{"formula": "Ga4Sb3As", "sg": "P3m1, no. 156", "xc": "optB86b-vdW", "density of states N(E) averaged over approximately EF ± 0.2 eV [states/eV per atom]": 0.038}
{"formula": "Co5Al intermetallic", "sg": "Cmmm, no. 65", "xc": "EAM (force field)", "Voigt–Reuss–Hill shear modulus [GPa]": 45.73, "Hill Young's modulus EH [GPa]": 124.0, "Poisson's ratio (Voigt–Reuss–Hill average)": 0.356, "vL (polycrystal) [km s⁻¹]": 5.240, "polycrystalline shear wave velocity [km s⁻¹]": 2.478, "θD^el [K]": 363.1}
{"formula": "Ag4SrPbO4 (silver strontium lead oxide)", "sg": "C2, no. 5", "xc": "MACE-MPA-0 (machine-learned potential)", "E_f [eV atom⁻¹]": -0.95}
{"formula": "NbAu2 intermetallic", "sg": "I4/mmm, no. 139", "xc": "WC", "density of states N(E) averaged over approximately EF ± 0.2 eV [states/eV per atom]": 0.623, "Fermi-surface average of vF [10⁵ m/s]": 6.830, "Voigt–Reuss–Hill shear modulus [GPa]": 60.10, "Hill Young's modulus EH [GPa]": 163.6, "C11 [GPa]": 252.1, "C12 [GPa]": 156.6}
{"formula": "LaYO2BrI", "sg": "Imm2", "xc": "HSE06+D3(BJ)", "volume per atom [Å³ per atom]": 21.8}
{"formula": "HgZn3STe3", "sg": "R3m, no. 160", "xc": "DFT (PBEsol)", "Voigt–Reuss–Hill shear modulus [GPa]": 20.06, "Hill Young's modulus EH [GPa]": 53.16, "C11 [GPa]": 77.69, "C12 [GPa]": 35.39, "C13 [GPa]": 33.30, "C33 [GPa]": 97.55}
{"formula": "In4Al3P6As", "sg": "R3m, no. 160", "xc": "DFT (PBEsol)", "orientationally averaged effective hole mass (harmonic average) [mₑ]": 0.241}
{"formula": "MnO (manganese oxide)", "sg": "Cmc2_1, no. 36", "xc": "DFT-LDA", "largest on-site spin moment [μB]": 4.358, "expt.": "MnO (Fm-3m): ordered moment = 4.79 μB (for Mn)"}
{"formula": "NaBaP (sodium barium phosphide)", "sg": "P-62m, no. 189", "xc": "DFT (PBEsol)", "E_f [eV atom⁻¹]": -0.81}
{"formula": "Ga2AlBP4", "sg": "Amm2, no. 38", "case": "uniaxially strained by -3% along [010]", "xc": "DFT (PBEsol)", "remark": "without LO-TO splitting", "highest optical phonon frequency at Γ [1/cm]": 642}
{"formula": "Sc3AlN4 (scandium aluminum nitride)", "sg": "C2/m, no. 12", "case": "ε_biax = +1.5% in the (001) plane", "xc": "r2SCAN meta-GGA", "calculated smallest direct gap [eV]": 1.631}
{"formula": "Cu4Ni2Sn3Sb3", "sg": "R32", "xc": "DFT (PBEsol)", "vL (polycrystal) [km s⁻¹]": 4.335, "polycrystalline shear wave velocity [km s⁻¹]": 2.194, "θD^el [K]": 280.1}
{"formula": "HfCoNiSi3", "sg": "R3m", "case": "+1% biaxial strain in the (0001) plane", "xc": "TM", "volume per atom [Å³ per atom]": 14.4}
{"formula": "B2 CoSi", "case": "applied [001]–[110] shear of +2.25%", "xc": "HSE06 hybrid DFT", "net magnetization [μB/atom]": 0.47}
{"formula": "CaAgZnSi2 (calcium silver zinc silicide)", "sg": "I-4m2, no. 119", "xc": "HISS", "remark": "without LO-TO splitting", "highest optical phonon frequency at Γ [1/cm]": 474}
{"formula": "LiCa2BiO (lithium calcium bismuth oxide)", "sg": "P4/mmm, no. 123", "xc": "r2SCAN meta-GGA", "volume per atom [Å³ per atom]": 20.5}
{"formula": "HgZnSe2 (mercury zinc selenide)", "sg": "Pmc2_1, no. 26", "case": "at the lattice parameters of HgCdSe2", "xc": "DFT (PBEsol)", "lowest zone-centre optic mode frequency (negative when imaginary) [1/cm]": 27.89}
{"formula": "AlN", "sg": "P42/mnm", "case": "+3% uniaxial strain along [110]", "xc": "DFT (PBEsol)", "strain-induced change in total energy [meV atom⁻¹]": 8.687, "uniaxial tensile stress (negative in compression) [GPa]": 8.631}
{"formula": "In3GaP2Sb2", "sg": "C2/m, no. 12", "xc": "r2SCAN meta-GGA", "calculated band-gap energy [eV]": 0.00}
{"formula": "PtAg2", "sg": "Cmcm", "xc": "r2SCAN meta-GGA", "E_f [eV atom⁻¹]": -0.01}
{"formula": "CTe2", "sg": "Ibam, no. 72", "xc": "optB88-vdW", "remark": "without LO-TO splitting", "highest optical phonon frequency at Γ [1/cm]": 1015}
{"formula": "Hg8S3SeTe4", "sg": "P3m1, no. 156", "xc": "DFT (PBEsol)", "E_f [eV atom⁻¹]": -0.13}
{"formula": "BaSrAlGe (barium strontium aluminum germanide)", "sg": "Amm2, no. 38", "xc": "PET-OMat-S (machine-learned potential)", "incompressibility [GPa]": 26}
{"formula": "CoCuSn4 intermetallic", "sg": "P4/mmm, no. 123", "xc": "r2SCAN meta-GGA", "300 K lattice-scattering resistivity in the basal plane [uOhm cm]": 16.44, "c-axis electron-phonon resistivity at 300 K [uOhm cm]": 13.40, "λep": 0.282, "conduction-electron mean free path at 300 K [nm]": 11.14}
{"formula": "InGaSTe", "sg": "P-3m1, no. 164", "case": "ε_biax = -0.5% in the (0001) plane", "xc": "r2SCAN+D3(BJ)", "out-of-plane strain normal to (0001) [%]": 0.342}
{"formula": "VIr2Ga intermetallic", "sg": "Fm-3m, no. 225", "xc": "PET-OMat-S (machine-learned potential)", "remark": "without LO-TO splitting", "highest optical phonon frequency at Γ [1/cm]": 201}
{"formula": "YSc3Al2N6 (yttrium scandium aluminum nitride)", "sg": "P2/m, no. 10", "xc": "DFT (PBEsol)", "remark": "doubtful: the gap is so narrow that the bands may be inverted", "orientationally averaged effective hole mass (harmonic average) [mₑ]": 0.279}
{"formula": "Zr2AgCu intermetallic", "sg": "P4/mmm, no. 123", "xc": "LDA (VWN)", "density of states N(E) averaged over approximately EF ± 0.2 eV [states/eV per atom]": 1.001, "Fermi-surface average of vF [10⁵ m/s]": 4.178}
{"formula": "Rh5Ni intermetallic", "sg": "P4/mmm, no. 123", "xc": "r2SCAN meta-GGA", "density of states N(E) averaged over approximately EF ± 0.4 eV [states/eV per atom]": 1.426, "highest phonon frequency at q = 0 for the cell used in the calculation [1/cm]": 254.7}
{"formula": "rock-salt TaC", "sg": "Fm-3m", "case": "-1.6% biaxial strain in the (110) plane", "xc": "r2SCAN meta-GGA", "density of states N(E) averaged over approximately EF ± 0.2 eV [states/eV per atom]": 0.293, "Fermi-surface average of vF [10⁵ m/s]": 10.05, "orientationally averaged unscreened plasma frequency [eV]": 8.571, "ρ × λ (directional average) [10⁻¹⁶ Ω m²]": 6.891, "average in-plane normal stress (+ tensile, − compressive) [GPa]": -11.43, "expt.": "unstrained TaC (Fm-3m): plasma energy = 7.9 eV (fit to optical phase data)"}
{"formula": "ScGaN2 (scandium gallium nitride)", "sg": "P2/m, no. 10", "case": "+2.4% biaxial strain parallel to (100), zero out-of-plane strain", "xc": "PET-OMAD-S (machine-learned potential)", "remark": "without LO-TO splitting", "highest optical phonon frequency at Γ [1/cm]": 659}
{"formula": "TiNiPd2", "sg": "F222", "xc": "PET-OMat-S (machine-learned potential)", "highest phonon frequency at q = 0 for the cell used in the calculation [1/cm]": 222.3, "energy of mixing ΔE_mix (reference states: TiPd3 and TiNi3, both in space group I4/mmm) [meV atom⁻¹]": 33.76}